Simulation summary

Experimentally, unstrained CuGaSe2 (I-42d) has a band gap of 1.7 eV (experimental value quoted from Samanta). When chalcopyrite copper gallium selenide (+1% biaxial strain in the (100) plane) is calculated with HISS, the calculated smallest valence-to-conduction band gap at the same k-point is 1.934 eV, the energy relative to the unstrained structure is 1.240 meV per atom and the average in-plane stress (tensile positive) is 0.904 GPa.
When rhombohedral Zn4MgS3Se2 [R3m] (+2.4% uniaxial strain along [1-100]) is calculated with r2SCAN meta-GGA, the calculated bandgap is 2.02 eV.
When orthorhombic AlGa3SbAs3 [Amm2] is calculated with DFT (PBEsol), the calculated bandgap is 0.00 eV.
When orthorhombic HfTi3C3N [Amm2] (on the lattice of Ti3NbC3N) is calculated with WC, the DOS near EF (about ±0.2 eV) is 0.228 states/eV per atom.
When hexagonal SrKSb [P6_3/mmc] is calculated with DFT-LDA, the calculated bandgap is 0.39 eV.
We ran SevenNet-0 (machine-learned potential) on NiCuIn4 [P4/mmm] (on the lattice of NiAuIn4) (remark: without LO-TO splitting) and found that its highest Γ-point phonon frequency is 152 1/cm.
When orthorhombic GaAlCuO4 [Imma] is calculated with PBEsol+DMFT, the largest persistent d-electron local moment in the paramagnet is 0.950 μB and the max. instantaneous d moment is 0.979 μB.
When cubic HgRb2Te [Fm-3m] is calculated with PET-OMat-S+D3(BJ) (machine-learned potential) (remark: without LO-TO splitting), the highest Γ-point phonon frequency is 83 1/cm.
We ran MACE-MPA-0 (machine-learned potential) on rhombohedral AlSiP [R3m] and found that its formation energy from the elements is -0.36 eV/atom.
When Pt2SnSiS2 [P21] is calculated with PET-MAD-S 1.6 (machine-learned potential), the K0 is 128 GPa.
When tetragonal InAgGeSe4 [I-4] is calculated with PET-OMat-S (machine-learned potential), the formation energy from the elements is -0.37 eV/atom.
When trigonal Sb2GaN2As [P3m1] (on the lattice of In2GaN2As) is calculated with DFT (PBEsol), the lowest zone-center optical phonon frequency (negative if imaginary) is -27.40 1/cm.
We ran DD-RSH-CAM on Y5InN6 [P2/m] (+0.8% biaxial strain in the (010) plane) and found that its calculated smallest valence-to-conduction band gap at the same k-point is 1.764 eV.
We ran DFT (PBEsol) on In3BiTe4 [I4/mmm] (remark: doubtful) and found that its DOS near EF (about ±0.2 eV) is 0.545 states/eV per atom.
When orthorhombic Al3Ga2InP6 [Pmm2] (on the lattice of InGa2Al3As6) is calculated with HSE06 hybrid DFT, the calculated smallest valence-to-conduction band gap at the same k-point is 2.014 eV.
We ran r2SCAN+rVV10 on monoclinic Sn3TaS5Se3 [Pm] and found that its formation energy from the elements is -0.66 eV/atom.